Computed values

tetragonal barium metatitanate (No. 99) was studied in PBE, where its average volume per atom equals 13 Å^3/atom. When it is measured, the volume is 12.86 Å³/atom (diffraction). Within PBEsol, Li2AgCd (No. 216) is found to have an average volume per atom of 17 Å^3/atom. rocksalt scandium(III) nitride was studied in rev-vdW-DF2, where its average volume per atom equals 11 Å^3/atom. Measurements on ScN (Fm-3m) find a volume of 10.94 Å³/atom (diffraction). Within r2SCAN, Ag2ZnSiO4 (No. 7) is found to have an average volume per atom of 13 Å^3/atom. When it is measured, the volume is 12.98 Å³/atom (diffraction).